Simulation summary

Within AM05, YMn2Si2 (space group Fmmm) is found to have an electronic DOS in a window of about ±0.4 eV centered on the Fermi energy of 0.653 states/eV per atom, a spin polarisation in the vicinity of the Fermi level of -9.57 % and a largest atomic spin magnetic moment of 1.935 Bohr magnetons. Experimentally, YMn2Si2 (I4/mmm) has an ordered moment of 2.4 μB (for Mn, 80 K, neutron powder diffraction).
Within r2SCAN, NbCoPd (space group Imm2) is found to have an electronic DOS in a window of about ±0.4 eV centered on the Fermi energy of 0.786 states/eV per atom and a maximum zone-centre vibrational frequency of the computational cell of 237.6 cm-1.
PdPtNi8 (space group P4/m) was studied in r2SCAN, where its electronic DOS in a window of about ±0.4 eV centered on the Fermi energy equals 1.164 states/eV per atom, its spin polarisation in the vicinity of the Fermi level equals -73.29 %, its maximum zone-centre vibrational frequency of the computational cell equals 269.8 cm-1, its largest atomic spin magnetic moment equals 0.829 Bohr magnetons and its mixing energy relative to PtNi4 and PdNi4 in the I4/m structure equals 0.675 meV/atom.
ZrPtZn (space group P-62m) was studied in rSCAN, where its electronic DOS in a window of about ±0.4 eV centered on the Fermi energy equals 0.607 states/eV per atom.
Within PBEsol, Pt4Ni (space group I4/m) is found to have an electronic DOS in a window of about ±0.4 eV centered on the Fermi energy of 1.545 states/eV per atom, a spin polarisation in the vicinity of the Fermi level of -15.87 %, a maximum zone-centre vibrational frequency of the computational cell of 204.2 cm-1 and a largest atomic spin magnetic moment of 0.552 Bohr magnetons.
Ta2NbV3Mn6 (space group Cmmm) (+3% biaxial strain in the (010) plane, other dimensions held) was studied in BLYP, where its electronic DOS in a window of about ±0.4 eV centered on the Fermi energy equals 0.575 states/eV per atom.
Within AM05, MnZnGe (space group I4/mmm) is found to have an electronic DOS in a window of about ±0.4 eV centered on the Fermi energy of 0.484 states/eV per atom, a spin polarisation in the vicinity of the Fermi level of -25.67 % and a largest atomic spin magnetic moment of 2.280 Bohr magnetons.
ZrNi6P4 (space group P-6m2) was studied in HSE06, where its electronic DOS in a window of about ±0.4 eV centered on the Fermi energy equals 0.381 states/eV per atom.
Within LDA (VWN), Sc2MnNiAu8 (space group I4/mmm) is found to have an electronic DOS in a window of about ±0.4 eV centered on the Fermi energy of 0.548 states/eV per atom, a spin polarisation in the vicinity of the Fermi level of -11.24 % and a largest atomic spin magnetic moment of 3.877 Bohr magnetons.
Within SCAN, InGa2AlP2N2 (space group Pmm2) is found to have an electronic DOS in a window of about ±0.4 eV centered on the Fermi energy of 0.069 states/eV per atom.
Within OFR2, Ba3FeBi2O9 (space group P-3m1) (at a pressure of 1.5 GPa) is found to have an electronic DOS in a window of about ±0.4 eV centered on the Fermi energy of 0.127 states/eV per atom, a spin polarisation in the vicinity of the Fermi level of 20.64 % and a largest atomic spin magnetic moment of 3.588 Bohr magnetons.
SrYAl2Ga2 (space group Imm2) was studied in PBEsol, where its electronic DOS in a window of about ±0.4 eV centered on the Fermi energy equals 0.506 states/eV per atom, its Hill shear modulus equals 46.75 GPa, its VRH-averaged elastic modulus E equals 113.5 GPa, its maximum zone-centre vibrational frequency of the computational cell equals 332.2 cm-1, its Poisson's ratio (Hill) equals 0.214 and its polycrystalline longitudinal elastic wave velocity vl equals 5.085 km/s.
Within rev-vdW-DF2, TiNb2 (space group I4/mmm) is found to have an electronic DOS in a window of about ±0.4 eV centered on the Fermi energy of 1.582 states/eV per atom.
Within MS0, TiRhIr2Al8 (space group P4/mmm) is found to have an electronic DOS in a window of about ±0.4 eV centered on the Fermi energy of 0.444 states/eV per atom.
Within rMS-RPBEl, Sr2PdPtSn6 (space group Amm2) is found to have an electronic DOS in a window of about ±0.4 eV centered on the Fermi energy of 0.343 states/eV per atom.
Within PBEsol, Zr2Ti3WC6 (space group P4/mmm) is found to have an electronic DOS in a window of about ±0.4 eV centered on the Fermi energy of 0.293 states/eV per atom, a Hill shear modulus of 193.7 GPa, a VRH-averaged elastic modulus E of 468.5 GPa, an elastic constant C11 of 508.8 GPa, an elastic constant C12 of 181.9 GPa and an elastic constant C13 of 113.4 GPa.